Calculated properties

Cu2Fe5P6O24 (P-1, no. 2) by r²SCAN+U => volume 11.1 Å³ per atom [observed: volume = 10.98 Å³/atom (diffraction)]
Li4Ca2MgSi2N6 (C2/m) by r2SCAN meta-GGA => highest polar longitudinal frequency 932 cm-1
CuYBaTe3 (Cmcm, no. 63), absolute temperature 600 K by r²SCAN+rVV10 => lattice thermal conductivity 0.85 W/(m K), isotopically pure lattice thermal conductivity 0.85 W/(m K), lattice thermal conductivity in 100 nm grains 0.74 W/(m K), lattice thermal diffusivity 0.64 mm²/s, isochoric heat capacity 1.33 MJ/(m³ K), heat capacity weighted anharmonic linewidth percent of frequency 7.0
BeCdTe2 (I-42d, no. 122), electron carriers by HSE06 + SOC => Seebeck coefficient at 300 K (doping 1e+18 per cm³) -452 μV/K, Seebeck coefficient at 300 K (doping 1e+19 per cm³) -261 μV/K, Seebeck coefficient at 300 K (doping 1e+20 per cm³) -120 μV/K, Seebeck coefficient at 300 K (doping 1e+21 per cm³) -49 μV/K
ZrSe2 (R-3m, no. 166) by r²SCAN+rVV10 and r²SCAN => strongest infrared line 110 cm-1, strongest infrared line's intensity 1747 km/mol, total infrared intensity 1803 km/mol, highest polar longitudinal frequency 263 cm-1
VSnCa2O6 (P2_1/c, no. 14), absolute temperature 300 K by r²SCAN+U => lattice thermal conductivity within one 100 nm grain (a) 4.3 W/(m K), lattice thermal conductivity within one 100 nm grain (b) 4.3 W/(m K), lattice thermal conductivity within one 100 nm grain (c) 4.6 W/(m K)
MgScO(BO3) (Pnma), at 300 K by r2SCAN meta-GGA => frequency below which heat is carried in 100 nm grains (50%) 143 cm-1, frequency below which heat is carried in 100 nm grains (90%) 310 cm-1
PdO2 (P6_3mc, no. 186) by r²SCAN+rVV10 (remark: without LO-TO splitting) => highest zone-center phonon frequency 617 cm⁻¹